Calculated properties

BaCaIrAgN (Imma, no. 74), (001) biaxial strain, ε = -1% by HISS+SOC => calculated band gap 0.00 eV
HfSiO4 (P6_3mc, no. 186) by DFT-PBEsol (remark: without LO-TO splitting) => top optical phonon 1125 cm-1; vs measured: HfSiO4 (I41/amd): highest zone-centre phonon 1018 cm⁻¹ (Raman spectroscopy)
η-AuSn4 (Ccce, no. 68), under uniaxial strain of +0.8% in the [100] direction by DFT-r2SCAN (remark: without LO-TO splitting) => top optical phonon 135 cm-1
BaMgPH (P63mc), -3% biaxial strain in the (0001) plane, other dimensions held by PBEsol+D3(BJ)+SOC => calculated smallest direct gap 1.261 eV
BiGaO3 (Cm, no. 8), at a pressure of 6 GPa by r²SCAN+D3(BJ)-ATM => calculated smallest direct gap 3.265 eV
Pd3Se2 (R32, no. 155), at a pressure of 2.5 GPa by DFT-r2SCAN => volume 18.5 Å³/atom
BaSr2Tl3S3Cl3 (Cm) by DFT-PBEsol => lowest optical phonon at the zone centre (negative if imaginary) 43.84 cm⁻¹, mean electronic relative permittivity 4.647, long-wavelength refractive index (mean over directions) 2.156
FeRhSi2 (P4/mmm, no. 123) by SCAN (remark: doubtful: it includes the strain energy of another functional's geometry) => energy of formation -0.49 eV/atom
ordered Sn0.5Ge0.5Se0.5Te0.5 (R3m, no. 160), at a pressure of 1.5 GPa by DFT-PBEsol => lowest optical phonon at the zone centre (negative if imaginary) 66.82 cm⁻¹
Cs4TlI4Cl (I4, no. 79), under uniaxial strain of -0.8% in the [100] direction by DFT-r2SCAN (remark: without LO-TO splitting) => top optical phonon 107 cm-1
Hf2OSe (P63/mmc) by DFT-PBEsol => lowest optical phonon at the zone centre (negative if imaginary) 55.09 cm⁻¹
Sc2Pd3Pt (R-3m, no. 166), keeping the Sc2Co3Pt lattice by DFT-HSE06 => calculated band gap 0.00 eV
ordered InP0.5As0.5 (C2/m, no. 12) by GFN1-xTB (tight binding) => shear modulus (Hill average) 15.40 GPa, Young's modulus (Hill average) 40.90 GPa, Poisson's ratio (Hill average) 0.328, Vickers hardness (empirical estimate) 2.325 GPa, longitudinal speed of sound in a polycrystal 3.462 km/s, transverse speed of sound in a polycrystal 1.750 km/s
Sr2PdZn (R3m, no. 160) by DFT (LDA) => energy of formation -0.42 eV/atom
Sc3PdO (I4/mcm) by DFT-PBEsol (remark: without LO-TO splitting) => top optical phonon 429 cm-1
CsVBr6 (C2/m, no. 12) by DFT-HSE06 => calculated smallest direct gap 1.381 eV
ordered Cs0.25Rb0.25K0.5I (P2/m, no. 10) by BEEF-vdW (remark: without LO-TO splitting) => top optical phonon 108 cm-1
Ba2TlAlO5 (Imma, no. 74) by LAK (remark: doubtful: it includes the strain energy of another functional's geometry) => energy of formation -2.52 eV/atom
V3Mn6Al2Ga (Immm, no. 71) by r²SCAN+rVV10 (remark: doubtful: it includes the strain energy of another functional's geometry) => energy of mixing from VMn2Ga and VMn2Al in the Fm-3m structure 0.457 meV/atom
AsFCl2 (Cm), at 4.5 GPa by SevenNet-0+D3(BJ) (machine-learned potential) => lowest optical phonon at the zone centre (negative if imaginary) 87.28 cm⁻¹
Y2InO (R-3m) by DFT-PBEsol => calculated band gap 0.00 eV
AlB2-type ScB2 (P6/mmm, no. 191) by DFT-r2SCAN => density of states within about 0.2 eV of the Fermi level 0.280 states/eV per atom, mean Fermi velocity 6.309 10⁵ m/s
Pb3Cd2SeTe4 (R-3m) by DFT-r2SCAN => lowest optical phonon at the zone centre (negative if imaginary) 18.32 cm⁻¹
Heusler TiCo2Ga, (001) biaxial strain, ε = +1.5% by DFT-r2SCAN => net moment 0.26 μB/atom; vs measured: unstrained TiCo2Ga (L2_1, Fm-3m): saturation moment per atom 0.188 μB
Pt5Cu (Cmmm) by SCAN+rVV10 => density of states within about 0.2 eV of the Fermi level 0.855 states/eV per atom
Ba2O (P4/nmm, no. 129) by optPBE-vdW (remark: without LO-TO splitting) => top optical phonon 317 cm-1
Cs2MgC2O6 (R-3m, no. 166) by G0W0+BSE => binding energy of the lowest direct exciton 1.486 eV, refractive index at 589 nm with excitons 1.659
In2Al2SbAs3 (P-4m2), +1.5% uniaxial strain along [001], other dimensions held by DFT-HSE06 => lowest optical phonon at the zone centre (negative if imaginary) 42.80 cm⁻¹
ordered In0.4Ga0.4Al0.2As (Imm2, no. 44) by DD-RSH-CAM => calculated band gap 1.13 eV
BaPd5 (P6/mmm, no. 191) by DFT-PBEsol (remark: without LO-TO splitting) => top optical phonon 233 cm-1
MnGaGe (P4/nmm, no. 129) by PBEsol+SOC => net moment 0.74 μB/atom; vs measured: saturation moment per atom 0.5533 μB (4.2 K, saturation magnetization)
Ta3Ir2NiZnAl2 (Amm2, no. 38) by vdW-DF-cx => energy of formation -0.53 eV/atom